We ran LDA on CuSeO$_3$ (#2) (at 8 GPa) (remark: not the ground state) and found that its average volume per atom is 10 Å³/atom. As measured, CuSeO3 (P21/c) at ambient pressure has a volume of 13.36 Å³/atom (diffraction).
We ran MACE-MPA-0 (machine-learned potential) on NbGe$_2$ (#139) and found that its bulk modulus B is 159 GPa.
We ran PBEsol on InAlN$_2$ (#156) (+1.5% uniaxial strain along [0001]) and found that its effective mass of electrons is 0.13 m0.
When Ag3GaP2O8 (C2/m) is calculated with r2SCAN (remark: doubtful), the directional harmonic mean hole mass ⟨1/m$_h$*⟩⁻¹ is 2.993 m0.
When Ba3Fe2PbO9 (P-3m1) is calculated with LDA (remark: not the ground state; doubtful: it includes the strain energy of another functional's geometry), the E$_f$ is -2.2 eV per atom.
When NbPt (P4/mmm) is calculated with HSE06, the bulk modulus B is 256 GPa.
When ZrSiC2 (P63mc) (-0.75% biaxial strain in the (0001) plane) is calculated with r2SCAN, the average volume per atom is 13 Å³/atom.
We ran HSE06 on Lu$_2$ScZrP$_4$ (#10) and found that its calculated E$_g$ is 0.0 eV.
When FeRhPt4 (Amm2) is calculated with HSE06, the density of states within about 0.2 eV of the Fermi energy is 0.359 states/eV per atom, the near-E$_F$ spin polarization is -37.85 % and the highest spin moment of any atom is 3.727 Bohr magnetons.
We ran SevenNet-0 (machine-learned potential) on Cu$_4$InAu$_3$Sn$_4$ (#121) and found that its average volume per atom is 20 Å³/atom.
When MgGa5O8 (F-43m) is calculated with MACE-MPA-0 (machine-learned potential), the aggregate compressional wave velocity V$_P$ is 6.495 km s⁻¹, the transverse sound velocity v$_t$ of the polycrystalline aggregate is 3.494 km s⁻¹ and the elastic Debye temperature θ$_D$ is 523.8 K.
When HfSn$_2$Se$_5$Te (#8) (on the lattice of HfPt2Se5Te) is calculated with rVV10 (remark: without LO-TO splitting), the top zone-centre optical mode is 227 cm⁻¹.
When MoRuSi (I4mm) is calculated with PBEsol+DMFT, the largest long-lived d-shell local moment in the paramagnetic state is 0.127 Bohr magnetons, the max. instantaneous d moment is 1.750 Bohr magnetons and the mass enhancement factor is 1.119.
When Ta$_3$Cr (#123) (-2% biaxial strain in the (100) plane) is calculated with PBEsol (remark: without LO-TO splitting), the top zone-centre optical mode is 267 cm⁻¹.
We ran HISS on CdZn$_2$Se$_3$ (#156) and found that its calculated minimum vertical band gap is 2.272 eV.
We ran BLYP on ScPdAg$_4$ (#216) and found that its average volume per atom is 20 Å³/atom.